DFT results

PBEsol gives HfVF6 (space group Fm-3m) a volume per atom of 16 Å³ per atom. Experiment gives HfVF6 (Fm-3m) a volume of 16.25 Å³/atom (diffraction).
MACE-MPA-0 (machine-learned potential) gives ZrPtGe (space group No. 216) a volume per atom of 20 Å³ per atom. Experiment gives ZrPtGe (Pnma) a volume of 16.91 Å³/atom (295 K, diffraction).
HSE03 gives LaCuGa6 (space group No. 123) a volume per atom of 19 Å³ per atom.
LDA gives ScZrZn2 (space group Amm2) a volume per atom of 18 Å³ per atom.
PBEsol gives W3RuN4 (space group P-3m1) a volume per atom of 10 Å³ per atom.
rev-vdW-DF2 predicts that 2H-WSe2 (space group P63/mmc) (at 0.5 GPa) has a volume per atom of 20 Å³ per atom. As measured, WSe2 (P63/mmc) at ambient pressure has a volume of 20.26 Å³/atom (diffraction).
LDA gives Sr3SiCl2 (space group No. 71) a volume per atom of 28 Å³ per atom.
SevenNet-l3i5 (machine-learned potential) predicts that Mo2Zn (space group No. 164) has a volume per atom of 15 Å³ per atom.
PBEsol gives Ti4TaW3Al2 (space group No. 99) a volume per atom of 16 Å³ per atom.
LDA predicts that ICl (space group P21/c) has a volume per atom of 29 Å³ per atom. Experiment gives ICl (P21/c) a volume of 35.72 Å³/atom (diffraction).
HSE06+D3(BJ) predicts that Pt3Se4Te2 (space group No. 156) (under uniaxial strain of +0.8% in the [11-20] direction) has a volume per atom of 20 Å³ per atom.
rVV10 gives ZrW2S5Se (space group No. 8) (at a pressure of 6 GPa) a volume per atom of 19 Å³ per atom.
HSE06 predicts that Pt8Sn (space group No. 139) has a volume per atom of 16 Å³ per atom.
AM05 predicts that KLi6AsO6 (space group R-3m) has a volume per atom of 10 Å³ per atom.
PBEsol predicts that BaCd2Ge2 (space group No. 139) has a volume per atom of 24 Å³ per atom. Measurements on it find a volume of 25.03 Å³/atom (298 K, diffraction).
HSEsol predicts that cubic antiperovskite Sr3SnO has a volume per atom of 26 Å³ per atom.
r2SCAN predicts that B5N2P2As (space group Imm2) has a volume per atom of 10 Å³ per atom.
LAK predicts that TaPd (space group No. 129) has a volume per atom of 17 Å³ per atom.
HSE03 predicts that Sr2RuAgN (space group No. 123) has a volume per atom of 23 Å³ per atom.
HSE06 predicts that ZrTa2Al4 (space group No. 139) has a volume per atom of 17 Å³ per atom.
r2SCAN predicts that Sc2S (space group No. 164) has a volume per atom of 21 Å³ per atom.
PBEsol predicts that Pb3SnS4 (space group R-3m) has a volume per atom of 25 Å³ per atom.
r²SCAN+rVV10 predicts that cristobalite-type aluminum orthophosphate (space group No. 82) ((001)-plane biaxial strain: -1%) has a volume per atom of 15 Å³ per atom. As measured, unstrained AlPO4 (P3121) has a volume of 12.86 Å³/atom (diffraction).
GFN1-xTB (tight binding) predicts that TlGa3Al2As6 (space group No. 156) has a volume per atom of 25 Å³ per atom.